Calculated properties

formula; space group; system; theory; remark; result; lab value
MnPtNi2; I-4m2; -; PET-OMat-S (machine-learned potential); -; highest zone-centre vibration of the computed cell 259.1 cm⁻¹; -
Mg2Al2S2Se3; P-3m1; -; LDA; -; formation energy -1.16 eV per atom; -
Na3AuSe2; R-3c; -; PET-OMat-S (machine-learned potential); without LO-TO splitting; highest zone-center phonon frequency 237 cm⁻¹; -
Hg4S2SeTe; I-4; -; LDA; -; "shear modulus (Hill average) 15.05 GPa; Young's modulus (Hill average) 41.54 GPa; elastic constant C11 68.89 GPa; elastic constant C12 52.17 GPa; elastic constant C13 52.60 GPa; elastic constant C33 68.81 GPa"; -
NbRh3Ga2; P4/mmm; -; HSE; without LO-TO splitting; highest zone-center phonon frequency 251 cm⁻¹; -
LaRuCoB2; I-4m2; -; PET-OMat-S (machine-learned potential); -; "shear modulus (Hill average) 66.18 GPa; Young's modulus (Hill average) 167.0 GPa; elastic constant C11 243.1 GPa; elastic constant C12 78.63 GPa; elastic constant C13 59.23 GPa; elastic constant C33 184.5 GPa"; -
InGa2AlAs4; Pmm2; +2.4% isotropic strain within the (100) plane; r2SCAN+D3(BJ)-ATM; -; "energy relative to the unstrained cell 12.67 meV/atom; mean in-plane stress, positive in tension 3.447 GPa"; -
Cd3Zn2S4Te; R3m; -; HSE; doubtful: it includes the strain energy of another functional's geometry; formation energy -0.73 eV per atom; -
L12 Pd3Sn; Pm-3m; -; GGA-PBEsol; -; volume 15.7 Å³ per atom; volume 15.71 Å³/atom (diffraction)
TaIrSi; F-43m; -4.5% strain along [111], no Poisson relaxation; DSH; -; calculated band gap 1.13 eV; -
Bi2Te5; C2/m; -; r2SCAN+D3(BJ); -; volume 37.5 Å³ per atom; -
Na2YAgI2Br4; P1; -; r²SCAN; -; bulk modulus 17 GPa; -